Calculated properties

tantalum platinum selenide TaPtSe4 (space group P2/m)
functional: r²SCAN
remark: doubtful: it includes the strain energy of another functional's geometry
formation energy: -0.57 eV per atom

NbAlP2Cl2 (space group P2/m)
functional: rev-vdW-DF2
mean atomic volume: 20.0 Å³ per atom

Mn-Fe-Co-Ni compound MnFe2Co2Ni7 (space group P-4m2)
functional: GGA-PBEsol
formation energy: -0.06 eV per atom

ordered MoS1.5Se0.5 (space group P3m1)
functional: HSE06@PBE
theoretical band gap E_g: 1.18 eV
measured: MoS1.5Se0.5 (alloy, P63/mmc): optical gap = 1.79 eV (1 layer, photoluminescence)